| Crystal | Space group | System | experiment | Method | Remark | Result |
|---|---|---|---|---|---|---|
| kesterite ZnCu2GeTe4 | - | pressurized to 6 GPa | - | HSE06 hybrid DFT | - | theoretical smallest direct gap 0.966 eV |
| Pb2SnZr3O9 | P4/mmm | - | - | DFT-LDA | - | theoretical smallest direct gap 2.083 eV |
| hexagonal BaNiO3 (barium nickel oxide) | P63mc, No. 186 | - | - | HISS | doubtful | theoretical smallest direct gap 4.055 eV |
| monoclinic Hg2TlAlCl4 (mercury thallium aluminum chloride) | Cm, No. 8 | - | - | HSE06 hybrid DFT | - | theoretical smallest direct gap 2.138 eV |
| Al2NbVO8 | Pmma | +2.4% biaxial strain in the (001) plane, other dimensions held | - | HSE06 hybrid DFT | - | theoretical smallest direct gap 4.516 eV; energy relative to the unstrained cell 15.96 meV/atom; mean in-plane stress, positive in tension 9.143 GPa |
| chalcopyrite GaCuSe2 | - | under +2.4% shear between [110] and [001] | unstrained GaCuSe2 (chalcopyrite, I-42d): band gap = 1.68 eV (300 K) | DFT (PBEsol) | doubtful: the gap is so narrow that the bands may be crossed or inverted | theoretical smallest direct gap 0.080 eV |
| trigonal Al2Ga2PAs3 | P3m1, No. 156 | - | - | HSE06 hybrid DFT | - | theoretical smallest direct gap 1.892 eV; hole mass (harmonic mean over directions) 0.236 m_e |
| cubic antiperovskite Ca3GeO | Pm-3m | - | Ca3GeO (Imma): optical gap = 0.8 eV (from a Tauc plot for a direct gap, at room temperature, by diffuse reflectance, on a pressed powder) | HSE06 hybrid DFT | - | theoretical smallest direct gap 0.484 eV |
| LuCuO3 | Pbcm | +0.75% shear strain between [010] and [001] | - | HSE06 hybrid DFT | - | theoretical smallest direct gap 2.615 eV; median energy of the optical transitions 4.872 eV |
| C24H28N2O4 | C2/c | at 1 GPa | - | SCAN0 | - | theoretical smallest direct gap 3.103 eV |
| orthorhombic SnCa4SiO8 | Cmmm, No. 65 | - | - | B3LYP | - | theoretical smallest direct gap 5.767 eV |
| tetragonal K2CaBr4 (potassium calcium bromide) | I4/mmm, No. 139 | - | - | LDA+SOC | - | theoretical smallest direct gap 3.593 eV |
| triclinic BiPbF7 (bismuth lead fluoride) | P-1, No. 2 | - | - | HSE06 hybrid DFT | - | theoretical smallest direct gap 2.833 eV; hole mass (harmonic mean over directions) 2.147 m_e |
| rhombohedral Pb2CdSnSe4 (lead cadmium tin selenide) | R3m, No. 160 | - | - | HSE06 hybrid DFT | - | theoretical smallest direct gap 0.680 eV |
| monoclinic CaMg2Hg3O6 (calcium magnesium mercury oxide) | C2/m, No. 12 | - | - | v2-sregTM | - | theoretical smallest direct gap 2.516 eV |
| 18R-SnSe2 | R-3m, No. 166 | pressurized to 2 GPa | SnSe2 (P-3m1) at ambient pressure: smallest direct gap = 1.62 eV (optical measurement) | B3PW91 | - | theoretical smallest direct gap 1.863 eV |